First-principles data

Within HSE06 hybrid DFT, a substitutional N impurity at the Se site (NSe) (site 2 of 3) in Y6AsSe5 (C2/m) (1 out of 15) is found to have a DOS within ~0.4 eV of E_F of 0.344 states/eV per atom. Within r2SCAN meta-GGA, the (001) facet of La2Au (Pnma) (film thickness 9.4 Å) is found to have a vacuum work function of 2.51 eV. ZrCuSiAs (P4/nmm) was studied in SOGGA, where its DOS within ~0.4 eV of E_F equals 0.226 states/eV per atom. A neutral Si vacancy defect (Va_{Si}) in TaVSi2As2 (P4mm) (24-site supercell) was studied in r2SCAN meta-GGA, where its DOS within ~0.4 eV of E_F equals 0.362 states/eV per atom. Within DFT-LDA, neutral antisite Al on the Sn sublattice (AlSn) in Pt5AlSn (P4/mmm) (28-site supercell) is found to have a DOS within ~0.4 eV of E_F of 0.529 states/eV per atom. Within DFT (PBEsol), the (001) surface of ThPo2Br2 (C2/m) (13.5 Å film) (remark: doubtful: the gap is so narrow that the bands may be crossed or inverted) is found to have a calculated minimum direct band gap of 0.279 eV. Within DFT (PBEsol), ordered Sr0.5Ca0.5MoO4 (I-4) is found to have a Voigt–Reuss–Hill shear modulus of 35.18 GPa, a Young's modulus (Voigt–Reuss–Hill average) of 91.52 GPa, a Γ-point frequency of the computational cell's topmost phonon branch of 868.9 cm^-1, an E_mix (ref. SrMoO4 and CaMoO4, both I41/a) of 7.330 meV per atom, a ν_VRH of 0.301 and an isotropic aggregate V_P of 5.198 km s⁻¹. Within DFT (PBEsol), a neutral interstitial N atom (N_{i}) in MnPdNi4 (F-43m) (24-site supercell) (remark: doubtful) is found to have a net magnetic moment of the simulation cell (spin only) of 19.75 μB. A neutral Se vacancy defect (VSe) (site 3 of 6) in RaGa2SiSe6 (P1) (30-site supercell) was studied in M06-SX, where its calculated largest gap near E_F equals 3.178 eV and its calculated HOMO-LUMO energy gap ΔE_HL equals 3.178 eV. Within HSE06 hybrid DFT, neutral antisite S on the Te sublattice (STe) (site 2 of 2) in ordered W0.25Mo0.75STe (P-6m2) (48-atom supercell, referenced to the pure elements) (remark: doubtful: it includes the strain energy of another functional's geometry) is found to have a formation energy of -1.24 eV. Hf6Fe5Rh (C2/m) was studied in r2SCAN meta-GGA, where its DOS within ~0.4 eV of E_F equals 0.483 states/eV per atom, its spin polarization P close to the Fermi level equals 42.88 % and its maximum local spin moment equals 0.889 μB. Within r2SCAN meta-GGA, the (101) facet of Ru2IrCuAl2 (P4/mmm) (film thickness 8.4 Å) is found to have a DOS within ~0.2 eV of E_F of 0.931 states/eV per atom. A neutral Be-on-Li antisite in LiBeAs (P63mc) (72-atom cell) was studied in TASK, where its net magnetic moment of the simulation cell (spin only) equals 1 μB and its maximum local spin moment equals 0.234 μB. Within PET-MAD-S 1.6 (machine-learned potential), HfNb11 (Cmmm) is found to have a Voigt–Reuss–Hill shear modulus of 16.12 GPa, a Young's modulus (Voigt–Reuss–Hill average) of 46.19 GPa, a ν_VRH of 0.432, an isotropic aggregate V_P of 3.887 km s⁻¹, a S-wave velocity of the polycrystalline material of 1.341 km s⁻¹ and a Debye temperature derived from elastic moduli of 171.5 K. A neutral Rh-on-Ru antisite (site 2 of 4) in TaRu2RhAl2 (P4mm) (48-atom cell, from the pure elements) was studied in r2SCAN meta-GGA, where its formation energy equals -0.32 eV. Within N12, ordered Pb5MgTe1.5Se3S1.5 (I4/mmm) (remark: doubtful: it includes the strain energy of another functional's geometry) is found to have a ΔE_f of -0.44 eV atom⁻¹. ordered Mg0.5Hg0.25Zn0.25S (I-42m) was studied in DFT (PBEsol), where its V/N equals 22.3 A^3/atom. Within DFT (PBEsol), In2BiSb (P-4m2) is found to have a V/N of 36.3 A^3/atom. The (110) facet of potassium peroxide (Cmce) (film thickness 9.6 Å) was studied in DFT (PBEsol), where its electron affinity (EA) equals 0.88 eV. Neutral antisite Ti on the Hf sublattice (TiHf) in Hf6TiN7 (R-3) (28-atom supercell, referenced to the pure elements) was studied in HSE06 hybrid DFT (remark: doubtful: it includes the strain energy of another functional's geometry), where its formation energy equals 0.01 eV. The (100) facet of copper(II) tantalate (Imm2) (film thickness 11.3 Å) was studied in HSE06 hybrid DFT, where its calculated E_gap equals 2.93 eV. Experiment gives bulk CuTa2O6 (phase not stated) a band gap of 2.4 eV (approximate). Within r2SCAN meta-GGA, a neutral Al-on-Fe antisite (site 1 of 3) in Fe3ZnAl4 (P4/mmm) (32-atom cell) (remark: doubtful) is found to have an average outward displacement of the defect's nearest neighbors of 0.117 Å and a displacement d_max of the most displaced host atom of 0.117 Å. Within DFT (PBEsol), the (001) facet of MgPd2 (Pnma) (film thickness 8.1 Å) is found to have a vacuum work function of 4.09 eV. A neutral Br self-interstitial (Br_{i}) in CsSn2Br5 (Fmmm) (32-site supercell) was studied in HSE06 hybrid DFT, where its calculated largest gap near E_F equals 2.675 eV and its calculated HOMO-LUMO energy gap ΔE_HL equals 0.000 eV. Measurements on undoped CsSn2Br5 (I4/mcm) find an optical gap of 3.3 eV (powder, diffuse reflectance). Within rev-vdW-DF2, the (10-10) surface of kotulskite (PdTe) (P63/mmc) (14.4 Å film) is found to have a γ_surf of 0.67 J m⁻². Within r2SCAN meta-GGA, Al substituting for Ge (next to 2 Ge and 2 Sn) in Sn3Ge5 (P-4m2) (1 in 20) is found to have a lattice constant a of 4.246 Å, a lattice parameter c of 12.12 Å, an average distance from the dopant site to its 4 nearest neighbors of 2.584 Å and a lattice volume change on a per-atom basis of 0.137 %. Within r2SCAN meta-GGA, O substituting for N in Sr2RhPtN (P4/mmm) (25% O) is found to have a lattice constant a of 5.310 Å, a lattice parameter c of 3.761 Å, an average distance from the dopant site to its 2 nearest neighbors of 1.984 Å and a lattice volume change on a per-atom basis of -0.487 %. Within r2SCAN meta-GGA, a neutral Ge-on-Al antisite (next to 11 Al and 1 Ge) in Al8Ge (I4/mmm) (27-atom cell) (remark: doubtful) is found to have a DOS within ~0.4 eV of E_F of 0.405 states/eV per atom. Within r²SCAN+SOC, the (101) facet of W4Ir5Zn (P4/mmm) (film thickness 11.0 Å) is found to have a vacuum work function of 4.50 eV. Within HSE06 hybrid DFT, the (100) facet of MgLa2Y (I-4m2) (film thickness 4.9 Å) is found to have a vacuum work function of 2.65 eV. Within HSE06 hybrid DFT, a neutral O vacancy (5-fold site) in Ca6RuO8 (I4/mmm) (30-atom cell) (remark: doubtful: the average over energy may be far from the value at the Fermi level itself, and can even change the other way) is found to have a DOS within ~0.4 eV of E_F of 0.025 states/eV per atom and a spin polarization P close to the Fermi level of -99.68 %. Within r2SCAN meta-GGA, the (001) facet of NbIr2 (I41/amd) (film thickness 18.0 Å) is found to have a vacuum work function of 4.96 eV.